triclinic C11H8BrN3O in P-1 (at a pressure of 4 GPa) was studied in HSE06+D3, where its cell parameter a equals 5.551 Å, its unit-cell edge length b equals 6.741 Å, its lattice parameter c equals 12.81 Å, its theoretical density equals 2.148 g/cm^3, its average distance from each atom to its closest neighbor equals 1.175 Å and its shortest center-to-vertex distance in the Br coordination polyhedron equals 1.870 Å. In the lab, C11H8BrN3O (P-1) shows a = 5.84, b = 7.332, c = 13.336 Å (single crystal, 120 K, single-crystal X-ray diffraction, on the paper's own axes). Within r2SCAN, hexagonal ordered Si0.5Sn0.5 in P63mc (biaxially strained by +3% in the (0001) plane) is found to have a cell parameter a of 4.364 Å, a lattice parameter c of 6.928 Å, a theoretical density of 4.266 g/cm^3, an average distance from each atom to its closest neighbor of 2.627 Å, a shortest center-to-vertex distance in the Si coordination polyhedron of 2.627 Å and a maximum distance from Si to its first-shell neighbors of 2.655 Å.